DFT results

formula & symmetry & case & experiment & functional & remark & result \\
\hline
Cd2TiSnO6 & R3 & - & - & mBJ & doubtful & electron effective mass 1.32 mₑ \\
SbInSe2Te & R3m & neutral antisite Se on the Sb sublattice, supercell of 35 atoms & - & B3LYP & - & total magnetic moment per cell 1 Bohr magnetons; highest spin magnetic moment among all atomic sites 0.191 Bohr magnetons \\
P-Ti3AlC & - & neutral O in an interstitial position, supercell of 40 atoms & - & DFT (PBEsol) & - & density of states within about 0.4 eV of the Fermi energy 0.627 states/eV per atom \\
rock-salt NbC(001) slab & - & slab thickness = 11.1 Å & - & DFT (PBEsol) & - & average nearest-neighbor distance 2.169 Å; film thickness measured between the outermost atomic centers 9.004 Å; shortest interatomic distance 2.088 Å \\
C11b WSi2 & - & neutral H in an interstitial position, relative to the pure elements, supercell of 27 atoms & - & DFT (PBEsol) & - & energy of formation 1.44 eV \\
SnSSe & P3m1 & free-standing 2D crystal, 4-layer & - & PBE0@PBE & doubtful & E_vac − E_CBM 5.10 eV \\
BiSbS2I2 & Pmc21 & Sn substituting for Bi, 1 in 4 & - & PBE+D3(BJ) & - & substitutional energy 0.54 eV \\
Ga3PAsSb(11-20) slab & P3m1 & slab thickness = 6.1 Å & - & DFT (PBEsol) & - & IP 5.00 eV \\
CdZnSe2(11-20) slab & P3m1 & slab thickness = 8.4 Å & - & DFT (PBEsol) & - & E_vac − E_CBM 4.23 eV \\
Mg2Cd6Se4TeS3 & Cm & - & - & DFT (PBEsol) & - & electron effective mass 0.11 mₑ \\
wurtzite InP & P63mc & - & InP (P63mc): a = 4.142, c = 6.801 Å (nanostructure, X-ray diffraction) & DFT (PBEsol) & - & unit-cell parameter a 4.146 Å; unit-cell edge length c 6.803 Å \\
W2Te3S & - & sheet & - & HSE06 hybrid DFT & doubtful & E_vac − E_CBM 3.21 eV \\
NbWTe4 & P-6m2 & - & - & rev-vdW-DF2 & doubtful & unit-cell edge length c 13.90 Å \\
W2S3Se & P3m1 & neutral Se-on-S antisite (site 2 of 3), 24-atom cell, from the pure elements & - & PBE+D3(BJ) & - & energy of formation 0.61 eV \\
ZrTiO2 & P321 & - & - & WC & - & density of states within about 0.4 eV of the Fermi energy 0.176 states/eV per atom \\
LuIn2GaO6 & R3 & Cl replacing O (site 1 of 2), site fraction 1/24 & - & PW91 & doubtful: it includes the strain energy of another functional's geometry & substitutional energy 3.01 eV \\
In2GaAlP4 & Pmm2 & - & - & GFN1-xTB (tight binding) & - & G_VRH 29.56 GPa; VRH Young's modulus 77.96 GPa; Poisson's ratio (Hill) 0.319; calculated Vickers hardness (empirical relation) 4.463 GPa; speed of sound (longitudinal, polycrystalline) 5.324 km/s; transverse acoustic velocity vT in polycrystalline form 2.746 km/s \\
MnFeP2Te6 & R3 & free-standing 2D crystal, number of layers: 1 & - & DFT-LDA & doubtful: it includes the strain energy of another functional's geometry & energy of cleavage 0.28 J/m2 \\
α-cristobalite SiO2 & P41212 & (100) surface, 10.1 Å film & SiO2 (amorphous): electron affinity = 0.9 eV (298 K) & PBE+D3(BJ) & - & E_vac − E_CBM 4.69 eV \\
LaPd2Sb2(100) slab & P4/nmm & slab thickness = 9.3 Å & - & PET-OMAD-S (machine-learned potential) & - & specific surface energy 0.73 J/m2 \\
wurtzite AlAs & P63mc & (11-20) surface, 4.0 Å film & AlAs (F-43m): ionisation energy = 6 eV & HSE06 hybrid DFT & - & IP 6.19 eV \\
Si7Ge & P-43m & Ga replacing Ge, site fraction 1/4 & - & DFT (PBEsol) & doubtful & substitutional energy 0.49 eV \\
Be3ZnO4 & Amm2 & - & - & DFT (PBEsol) & without LO-TO splitting & highest optical phonon frequency at Γ 900 cm-1 \\
YF3 & Pm-3m & Hf replacing Y, site fraction 1/8 & - & DFT (PBE) & - & unit-cell parameter a 4.354 Å; average bond length at the dopant site (6 nearest neighbors) 2.091 Å; relative change in volume per atom -1.505 % \\